IrSi (P213) was studied in PBEsol (remark: without LO-TO splitting), where its top zone-centre optical mode equals 356 cm-1.
Within r2SCAN, Sn4S5Se3 (R3m) is found to have a formation energy from the elements of -0.46 eV/atom.
Within r²SCAN+rVV10, Ta2V2GeSi7 (Imm2) is found to have an average DOS within approximately ±0.4 eV of the Fermi level of 0.337 states/eV per atom.
alpha-Fe2O3 (R-3c) (+4.5% biaxial (0001) strain at constant perpendicular cell length) was studied in PBE, where its magnetic moment per atom equals 0.00 μB/atom. When unstrained Fe2O3 (α (hematite), R-3c) is measured, the saturation moment per atom is 0.002 μB (in a saturating field, along perpendicular to [111], weak ferromagnetic moment of canted antiferromagnet).
Within PBE, EuCaMn4P4 (P2/m) is found to have a magnetic moment per atom of 1.48 μB/atom.
Within rev-vdW-DF2, MoSe2 (P21/m) is found to have a cell volume per atom of 20.9 Å^3/atom.
TiFeCoNi (Pmm2) was studied in r2SCAN (remark: doubtful), where its average DOS within approximately ±0.2 eV of the Fermi level equals 0.797 states/eV per atom, its average Fermi velocity equals 2.714 10⁵ m/s, its degree of spin polarisation around EF equals -63.96 % and its largest atomic spin magnetic moment equals 2.830 μ_B.
In3Al2As4Sb (Cm) was studied in GW (G0W0 from PBEsol), where its calculated VBM–CBM gap equals 0.85 eV.
TaNb3N4 (P-6m2) (+1.5% uniaxial strain along [0001], other dimensions held) was studied in PET-OMAD-S (machine-learned potential), where its strain energy Es equals 4.951 meV atom⁻¹ and its uniaxial tensile stress (negative in compression) equals 9.914 GPa.
Within Buckingham (force field), TiO2(B) (-3% axial strain in the [010] direction) is found to have a cell volume per atom of 11.8 Å^3/atom. As measured, unstrained TiO2 (P42/mnm) has a volume of 10.41 Å³/atom (diffraction).
TiSiO4 (F-43m) was studied in PBEsol, where its cell volume per atom equals 20.8 Å^3/atom.
Within PBE, PdTe2 (Pa-3) is found to have a calculated density of 8.050 g/cm^3, an average distance from each atom to its closest neighbor of 2.762 angstrom, a length of lattice vector a of 6.682 angstrom and an average nearest-neighbor distance at the 4-coordinate Te site of 2.820 angstrom. In the lab, PdTe2 (Cd(OH)2 (C6) type, P-3m1) shows a density of 8.33 g/cm³ (single crystal, pycnometry).